{"formula": "monoclinic In2AsSb", "sg": "Cm, No. 8", "xc": "SevenNet-l3i5 (machine-learned potential)", "formation energy [eV atom⁻¹]": -0.2}
{"formula": "monoclinic Li3TaO4", "sg": "C2/m, No. 12", "xc": "HSE06", "formation energy [eV atom⁻¹]": -2.5}
{"formula": "hexagonal Ti2NSb", "sg": "P63/mmc, No. 194", "xc": "r2SCAN", "formation energy [eV atom⁻¹]": -1.2}
{"formula": "tetragonal Ag2CdZrO4", "sg": "I-4, No. 82", "xc": "optB86b-vdW", "remark": "doubtful: it includes the strain energy of another functional's geometry", "formation energy [eV atom⁻¹]": -1.5}
{"formula": "hexagonal LiVTe2", "sg": "P63/mmc, No. 194", "xc": "PBEsol", "formation energy [eV atom⁻¹]": -0.5}
{"formula": "trigonal Hf2S3Se", "sg": "P-3m1, No. 164", "xc": "r2SCAN", "remark": "doubtful: it includes the strain energy of another functional's geometry", "formation energy [eV atom⁻¹]": -1.8}
{"formula": "tetragonal Y4ZnGa3", "sg": "P4/mmm, No. 123", "xc": "HSE06", "remark": "doubtful: it includes the strain energy of another functional's geometry", "formation energy [eV atom⁻¹]": -0.6}
{"formula": "RbNaMg2P2", "sg": "P4mm", "xc": "LDA+SOC", "formation energy [eV atom⁻¹]": -0.6}
{"formula": "rhombohedral Ge2LaNbO6", "sg": "R3, No. 146", "xc": "HSE06", "remark": "doubtful: it includes the strain energy of another functional's geometry", "formation energy [eV atom⁻¹]": -2.2}
{"formula": "tetragonal ScAlSi", "sg": "I4/mmm, No. 139", "xc": "LDA", "formation energy [eV atom⁻¹]": -0.6}
{"formula": "trigonal Ag3HF2", "sg": "P-3m1, No. 164", "xc": "PET-MAD-S 1.6 (machine-learned potential)", "formation energy [eV atom⁻¹]": -0.7}
{"formula": "orthorhombic BaSI", "sg": "Immm, No. 71", "xc": "TPSS", "formation energy [eV atom⁻¹]": -1.8}
{"formula": "cubic AuNiSb", "sg": "F-43m, No. 216", "xc": "MS2", "formation energy [eV atom⁻¹]": -0.1}
{"formula": "monoclinic In2Ga2S3Se", "sg": "Cm, No. 8", "xc": "optB88-vdW", "remark": "doubtful: it includes the strain energy of another functional's geometry", "formation energy [eV atom⁻¹]": -0.7}
{"formula": "tetragonal Rh5Ni", "sg": "P4/mmm, No. 123", "xc": "AM05", "formation energy [eV atom⁻¹]": 0.0}
{"formula": "tetragonal RbLiCaSe2", "sg": "I-4m2, No. 119", "xc": "HSE06", "formation energy [eV atom⁻¹]": -1.5}
{"formula": "SbRhF6", "sg": "R-3", "xc": "WC", "formation energy [eV atom⁻¹]": -1.8}
{"formula": "rhombohedral CsNa2YCl6", "sg": "R3, No. 146", "xc": "PBEsol", "formation energy [eV atom⁻¹]": -2.1}
{"formula": "cubic SrCa3Pt", "sg": "Pm-3m, No. 221", "xc": "BEEF-vdW", "formation energy [eV atom⁻¹]": -0.5}
{"formula": "cubic ZrAl3", "expt.": "ZrAl3 (I4/mmm): formation enthalpy = -196 kJ/mol (Knudsen effusion)", "xc": "PET-OMAD-S (machine-learned potential)", "formation energy [eV atom⁻¹]": -0.5}
{"formula": "cubic NaK2P", "sg": "Fm-3m, No. 225", "xc": "PET-MAD-S 1.6 (machine-learned potential)", "formation energy [eV atom⁻¹]": -0.2}
{"formula": "RbLiZnF6", "sg": "P312", "xc": "vdW-DF-C09", "formation energy [eV atom⁻¹]": -2.2}
{"formula": "Mg2Zr2Au2AgZn", "sg": "P-4m2", "xc": "mBEEF", "formation energy [eV atom⁻¹]": -0.6}
{"formula": "cubic ScNi4In", "sg": "F-43m, No. 216", "xc": "HSE06", "formation energy [eV atom⁻¹]": -0.4}
{"formula": "tetragonal SrAgAuGe2", "sg": "I-4m2, No. 119", "xc": "r2SCAN", "formation energy [eV atom⁻¹]": -0.4}
{"formula": "MgPt2Ga", "sg": "P4/mmm", "xc": "HSE06", "formation energy [eV atom⁻¹]": -0.9}
{"formula": "zinc-blende InP", "sg": "F-43m, No. 216", "expt.": "formation enthalpy = -88.7 kJ/mol, or -0.46 eV/atom (298 K)", "xc": "RPA@r2SCAN", "formation energy [eV atom⁻¹]": -0.3}
{"formula": "SrPd2SnP", "sg": "I4mm", "xc": "HSE06", "formation energy [eV atom⁻¹]": -0.9}
{"formula": "trigonal In2GaAlP4", "sg": "P3m1, No. 156", "xc": "r2SCAN", "formation energy [eV atom⁻¹]": -0.5}
{"formula": "rhombohedral In2BiS", "sg": "R-3m, No. 166", "xc": "optB86b-vdW", "formation energy [eV atom⁻¹]": -0.2}
{"formula": "Sb4SSeTe4", "sg": "Pm", "xc": "r2SCAN+D3(BJ)", "formation energy [eV atom⁻¹]": -0.2}
{"formula": "Ti5Ge", "sg": "Cmmm", "xc": "TPSS", "remark": "doubtful: it includes the strain energy of another functional's geometry", "formation energy [eV atom⁻¹]": -0.3}